Simulation summary

| crystal | symmetry | case | experimental value | method | remark | result |
|---|---|---|---|---|---|---|
| D022 Pd3Nb | - | - | - | HSE06 | - | lowest zone-centre optic mode frequency (negative when imaginary) 142.7 cm⁻¹ |
| tetragonal GaAu2CdBa | I-4m2 | - | - | LDA | - | ΔHf -0.5 eV atom⁻¹ |
| cubic AgPdYMg | F-43m | - | - | SG4 | - | ΔHf -0.5 eV atom⁻¹ |
| rhombohedral ordered Sc0.5In0.5N | R-3m | +2.4% (0001) biaxial strain | - | optB86b-vdW | - | V/N 12 Å³/atom |
| monoclinic TiSn2Se4Te2 | C2/m | under an applied pressure of 6 GPa | - | LDA | - | V/N 23 Å³/atom |
| Pb4Cd2SeS3Te2 | Cm | - | - | MACE-MPA-0 (machine-learned potential) | - | V/N 28 Å³/atom |
| cubic Ba4C3F | Pm-3m | in the Ba4O3F lattice | - | HSE06 | - | density of states N(E) averaged over approximately EF ± 0.2 eV 0.981 states/eV per atom |
| rhombohedral AlInO3 | R3m | - | - | r²SCAN | - | unit-cell parameter a 3.243 Å; lattice constant c 17.94 Å; crystal density 5.787 g/cm3; average nearest-neighbor distance ⟨dNN⟩ 1.936 Å; shortest In nearest-neighbour distance 2.164 Å; maximum first-shell bond length around indium 2.184 Å |
| Zr2CSb | P63/mmc | - | - | PBEsol | - | single-crystal elastic constant C33 243.9 GPa; single-crystal elastic constant C44 110.2 GPa; Poisson's ratio νH in the Hill approximation 0.307; longitudinal acoustic velocity (polycrystalline average) 5.530 km s⁻¹; speed of sound (shear waves, polycrystal) 2.918 km s⁻¹; θD^el 374.2 K |
| rhombohedral ordered Cd0.8Zn0.2S0.6Se0.4 | R3m | - | - | PET-OMAD-S (machine-learned potential) | - | single-crystal elastic constant C44 15.03 GPa; Poisson's ratio νH in the Hill approximation 0.362; longitudinal acoustic velocity (polycrystalline average) 4.004 km s⁻¹; speed of sound (shear waves, polycrystal) 1.864 km s⁻¹; θD^el 214.0 K |
| YNi2SiP | I4mm | - | - | PBEsol | - | density of states N(E) averaged over approximately EF ± 0.2 eV 0.426 states/eV per atom; isotropic shear modulus μ (Hill approximation) 89.97 GPa; polycrystalline Young's modulus (Hill) 227.0 GPa; single-crystal elastic constant C11 273.4 GPa; single-crystal elastic constant C12 75.80 GPa; single-crystal elastic constant C13 115.6 GPa |
| Ca2SnGeS4 | P2/m | - | - | HSE06 | - | lowest zone-centre optic mode frequency (negative when imaginary) -80.85 cm⁻¹ |
| tetragonal ZnPt2ScLa | I-4m2 | - | - | HSE06 | - | density of states N(E) averaged over approximately EF ± 0.2 eV 0.517 states/eV per atom |
| Sn3S4Se2 | C2/m | -4.5% uniaxial strain along [010], other dimensions held | - | rVV10 | without LO-TO splitting | highest optical phonon frequency at Γ 309 cm⁻¹ |
| tetragonal Na2SbO3F | I4mm | - | - | PBEsol+D3 | - | V/N 13 Å³/atom |
| orthorhombic PdZrGeSi | Pmn2_1 | in the ZrNiGeSi lattice | - | r²SCAN | - | density of states N(E) averaged over approximately EF ± 0.2 eV 0.243 states/eV per atom |
| cubic RhV3 | Pm-3n | - | volume 13.54 Å³/atom (diffraction) | r²SCAN | - | V/N 13 Å³/atom |
| orthorhombic Ga5Ti3 | Pmmm | - | - | vdW-DF3-opt1 | - | theoretical band-gap energy 0.0 eV |
| orthorhombic InRuMg2 | Imm2 | - | - | r2SCAN-L | - | density of states N(E) averaged over approximately EF ± 0.2 eV 0.300 states/eV per atom; average electron speed at the Fermi level 4.495 10⁵ m/s; direction-averaged Drude plasma frequency 3.258 eV; (ρλ)_avg over directions 25.58 10⁻¹⁶ Ω m² |
| TiAuZnSn | Pmmm | - | - | optB86b-vdW | - | ΔHf -0.3 eV atom⁻¹ |
| moganite (silica) | - | +0.5% (010) biaxial strain | - | PBEsol | - | E_strained − E_unstrained 0.151 meV atom⁻¹; mean biaxial stress (tension positive) 0.387 GPa |
| KBeAs | P-6m2 | - | - | HSE06 | - | V/N 23 Å³/atom |
| Ba2BiTaO6 | C2/m | +3% biaxial strain in the (100) plane | - | r²SCAN | - | V/N 16 Å³/atom |
| orthorhombic AuPtRuV | Pmmm | - | - | PBEsol+SOC | - | theoretical band-gap energy 0.0 eV |
| rhombohedral Ti3Si4C7 | R3m | +2% (10-10) biaxial strain, out-of-plane dimension fixed | - | PBEsol | doubtful | ε(0) 20 |
| monoclinic InAg2Ti | P2/m | in the ZrAg2In lattice | - | PBEsol+DMFT | - | theoretical band-gap energy 0.0 eV |
| trigonal CoCs2S2F | P-3m1 | - | - | HSE06 | - | theoretical band-gap energy 2.2 eV |
| rhombohedral Sb2S2Se | R-3m | -2.25% (0001) biaxial strain | - | LDA | doubtful: it relaxed to a cell whose proportions differ from the given one's by over 8% | E_strained − E_unstrained 8.168 meV atom⁻¹; mean biaxial stress (tension positive) -2.493 GPa |
| tetragonal copper gallium diselenide | P-4m2 | - | CuGaSe2 (I-42d): band gap 1.7 eV (experimental value quoted from Samanta) | mBEEF | - | theoretical smallest valence-to-conduction band gap at the same k-point 0.234 eV |
| orthorhombic W3TaB4 | Pmm2 | - | - | HISS | - | density of states N(E) averaged over approximately EF ± 0.2 eV 0.291 states/eV per atom |
| monoclinic ordered CuGaS0.5Te1.5 | C2 | - | - | N12 | - | ΔHf -0.3 eV atom⁻¹ |
| orthorhombic WLaO4 | Cmmm | - | - | HSE06 | - | ΔHf -2.5 eV atom⁻¹ |